DFT results

brucite magnesium dihydroxide by HSEsol => calculated band gap E_g 6.35 eV
AgBiP2S6 (P-1) by rev-vdW-DF2 => volume 22.0 Å³/atom; vs lab value: volume = 21.67 Å³/atom (293 K, diffraction)
CsCl-type LaAg, r2SCAN-optimized structure by RPA => formation enthalpy -0.18 eV/atom
bcc Fe (Im-3m) by r2SCAN+D4 => speed of sound for longitudinal waves 5.84 km s⁻¹, S-wave velocity V_S 2.92 km s⁻¹, T_Debye 424 K; vs lab value: longitudinal speed of sound = 5920 m/s (acoustic wave velocities), transverse speed of sound = 3.24 km/s (α, 298 K), Debye temperature = 477 K (calorimetric, limit T to 0 K)